{"compound": "Co₂Fe₂Ni₃Pd", "space_group": "Pmm2", "method": "MACE-MPA-0 (machine-learned potential)", "remark": "without LO-TO splitting", "highest optical phonon frequency at Γ [cm-1]": 243}
{"compound": "CoFe₂Ni", "space_group": "P4mm", "method": "MEAM (force field)", "isotropic shear modulus μ (Hill approximation) [GPa]": 57.10, "Young's modulus E in the Hill approximation [GPa]": 156.0, "c11 [GPa]": 211.6, "c12 [GPa]": 186.9, "c13 [GPa]": 183.7, "c33 [GPa]": 212.8}
{"compound": "HgSe₂Sn", "space_group": "P4̄m2", "method": "PET-OMAD-S (machine-learned potential)", "mean atomic volume [Å³/atom]": 32.9}
{"compound": "ordered Hf₀.₅Zr₀.₂₅Ti₀.₂₅S₂", "space_group": "I4̄2m", "method": "SevenNet-l3i5+D3(BJ) (machine-learned potential)", "mean atomic volume [Å³/atom]": 19.8}
{"compound": "CaNbO₆Sc₂", "space_group": "R32", "method": "DFT-PBE", "mean atomic volume [Å³/atom]": 12.7}
{"compound": "HfMn₆Sn₆", "space_group": "P6/mmm", "system": "-1.5% uniaxial strain along [0001]", "expt.": "unstrained HfMn6Sn6 (P6/mmm): ordered moment = 2.18 μB (for Mn, at 2 K, by neutron diffraction)", "method": "DFT-PBEsol", "DOS within ~0.4 eV of EF [states/eV per atom]": 0.544, "spin polarisation near the Fermi level [%]": -2.38, "largest single-site spin moment (m_max) [Bohr magnetons]": 2.222, "strain-induced change in total energy [meV/atom]": 3.277, "σ_uniaxial (tensile > 0) [GPa]": -4.083}
{"compound": "ordered In₀.₅Al₀.₅N", "space_group": "P3m1", "system": "+1% biaxial strain in the (0001) plane, other dimensions held", "method": "DFT-PBEsol", "effective mass of electrons [m0]": 0.14}
{"compound": "ordered W₀.₅Mo₀.₅S₁.₇₅Se₀.₂₅", "space_group": "Pm", "method": "GFN1-xTB (tight binding)", "mean atomic volume [Å³/atom]": 17.4}
{"compound": "Ag₅Au₃", "space_group": "Pm", "system": "-1% uniaxial strain along [100]", "method": "EAM (force field)", "mean atomic volume [Å³/atom]": 16.9}
{"compound": "SiGe", "space_group": "P-6m2", "system": "-1.5% biaxial strain in the (10-10) plane", "expt.": "Si0.5Ge0.5 (alloy, amorphous): optical gap = 1.43 eV (film, hydrogenated a-Si,Ge:H, about 50 at.% Ge, magnetron sputtered, Tauc plot)", "method": "GFN1-xTB (tight binding)", "remark": "doubtful: the gap is so narrow that the bands may be crossed or inverted", "computed band gap Eg [eV]": 0.02}
{"compound": "tetragonal BaTiO3", "space_group": "P4mm", "system": "+1.5% biaxial strain in the (100) plane", "expt.": "unstrained BaTiO3 (P4mm): volume = 12.86 Å³/atom (diffraction)", "method": "DFT-PBEsol", "mean atomic volume [Å³/atom]": 12.9}
{"compound": "WMo2N3", "space_group": "Cm", "method": "PET-OMAD-S (machine-learned potential)", "Debye temperature from elastic wave velocities [K]": 645.1}